Computed values

- Cd4S3Se (space group No. 115), neutral Se-site vacancy (V_Se), 32-atom supercell: r2SCAN mean outward displacement of first-shell atoms from the defect site -0.333 angstrom, largest displacement of a host atom 0.779 angstrom
- RuAl2 (space group No. 139): PBEsol+DMFT maximum PM-phase persistent d-shell moment 0.000 μB, max. d-shell μ_inst 1.383 μB
- AuGa (space group No. 62), (110) face, film 6.2 angstroms in thickness: LDA work function 4.66 eV
- Ti3Pt2NiGe3 (space group No. 44), In replacing Ge (In_Ge) (next to 2 Ni, 2 Pt and 6 Ti), on 1 of 12 sublattice sites: r2SCAN+rVV10+SOC (remark: doubtful: it includes the strain energy of another functional's geometry) substitution energy E_sub 1.42 eV
- α-cristobalite BeF2 (space group No. 92), (001) face, film 8.3 angstroms in thickness: PBEsol electron affinity (EA) 2.44 eV
- M-type GdTaO4 (space group No. 15): PBEsol magnetic moment per atom 1.17 μB/atom; vs experimental value: saturation moment per atom 1.147 μB (powder, saturating magnetisation at 2 K and 9 T)
- CaPtPdGa2 (space group No. 119), Sn replacing Ga (Sn_Ga), on 1 of 10 sublattice sites: r2SCAN+SOC N(E) within ~0.4 eV of EF 0.455 states/eV per atom
- Cs2In2As2O (space group No. 12): HSEsol calculated minimum direct energy gap 1.562 eV
- Ir3CoSi2 (space group No. 26), (110) face, film 3.5 angstroms in thickness: HSEsol N(E) within ~0.2 eV of EF 0.441 states/eV per atom, spin polarisation near the Fermi level 19.46 %, largest on-site spin moment 2.283 μB
- Co5NiB2 (space group No. 31), C replacing B (C_B) (site 2 of 2), on 1 of 8 sublattice sites: PBEsol+DMFT maximum PM-phase persistent d-shell moment 0.517 μB, max. d-shell μ_inst 1.511 μB
- Ni4Zn3Ge (space group No. 139), (100) face, film 5.7 angstroms in thickness: r2SCAN mean nearest-neighbour distance 2.413 angstrom, film thickness (nucleus to nucleus) 4.270 angstrom, min. internuclear distance 2.317 angstrom
- Y2PTe (space group R3m), La substituting for Y (3-fold site), 1 in 14: PBEsol N(E) within ~0.4 eV of EF 0.431 states/eV per atom
- La5Ag4Cu (space group No. 123): PET-MAD-S 1.6 (machine-learned potential) bulk modulus K 53 GPa
- In4Ga4Se7Te (space group No. 1), neutral In-site vacancy (V_In) (site 2 of 4), 32-atom cell, chemical potentials of the pure elements: r2SCAN+D4 (remark: doubtful: it includes the strain energy of another functional's geometry) formation energy E_f 3.07 eV
- U2N2Te (space group No. 139), O replacing N (O_N), on 1 of 10 sublattice sites: SOGGA N(E) within ~0.4 eV of EF 1.627 states/eV per atom, spin polarisation near the Fermi level 87.44 %, net μ_spin per cell 20.95 μB, largest on-site spin moment 2.029 μB
- Nb2AsP (space group No. 5), Si replacing P (Si_P) (site 2 of 2), on 1 of 9 sublattice sites: r2SCAN+SOC substitution energy E_sub 1.59 eV
- Cu2HfSe3 (space group No. 11), neutral Cu-site vacancy (V_Cu) (9-fold site), 24-atom supercell: HSE06+D3(BJ) calculated largest eigenvalue gap in the neighborhood of the Fermi level 1.197 eV, calculated HOMO-LUMO energy gap ΔEHL 0.000 eV
- SrLaNiO4 (space group No. 63): r2SCAN V/N 12.9 A^3/atom
- gamma-Ge3N4 (space group Fd-3m), Re substituting for Ge (6-fold site), 1 in 12: PBEsol (remark: doubtful: the moment doesn't fit the electron count, so bands are partly filled on this k-mesh) net μ_spin per cell 2.291 μB, largest on-site spin moment 1.161 μB
- RhNi4CuAl6 (space group Amm2), neutral Ni-on-Al antisite (next to 6 Al, 6 Ni and 2 Rh), 24-atom cell, from the pure elements: MACE-MPA-0 (machine-learned potential) formation energy E_f 1.10 eV
- CdSnAsSb (space group No. 160), (11-20) face, film 4.4 angstroms in thickness: MS-PBEl ionization potential 4.96 eV
- RuN2 (space group No. 58), Cl replacing N (Cl_N), on 1 of 16 sublattice sites: r2SCAN length of lattice vector a 4.119 angstrom, b 4.955 angstrom, c 2.794 angstrom, ⟨dNN⟩ at the dopant site 2.133 angstrom, relative change in volume per atom 5.872 %
- Pd5AgZn4 (space group No. 123), (110) face, film 8.2 angstroms in thickness: r2SCAN (remark: doubtful) N(E) within ~0.2 eV of EF 0.303 states/eV per atom
- V8Ga4B3C (space group No. 160): r2SCAN E_f -0.45 eV atom⁻¹
- Sr3Rh2Cu (space group No. 167), neutral Sr-site vacancy (V_Sr), 24-atom supercell: PBEsol N(E) within ~0.4 eV of EF 0.598 states/eV per atom
- Rb2KAt3 (space group No. 164), (11-20) face, film 10.4 angstroms in thickness: HISS calculated minimum direct energy gap 3.971 eV
- Ta2WGe6 (space group No. 21): rev-vdW-DF2 (remark: doubtful: it includes the strain energy of another functional's geometry) E_f 0.00 eV atom⁻¹
- Mo2GaC, (10-10)-oriented film, ~8 Å thick, outermost Ga replaced by In: PBEsol N(E) within ~0.2 eV of EF 0.747 states/eV per atom
- InAl3As4 (space group No. 156), neutral Al on the In site (Al_In), 32-atom cell, chemical potentials of the pure elements: HSE06 (remark: doubtful: it includes the strain energy of another functional's geometry) formation energy E_f -0.72 eV
- Rh5Ni (space group No. 123), (110) face, film 5.7 angstroms in thickness: HSE12 (remark: doubtful: it includes the strain energy of another functional's geometry) E_surf 2.63 J m-2
- L12 Cu3Zn: HSE06 N(E) within ~0.2 eV of EF 0.217 states/eV per atom, Fermi-surface average of vF 14.38 10⁵ m/s
- TiRhCoSn (space group No. 216): PBEsol (remark: not the ground state) N(E) within ~0.4 eV of EF 0.734 states/eV per atom, spin polarisation near the Fermi level -14.57 %, largest on-site spin moment 1.279 μB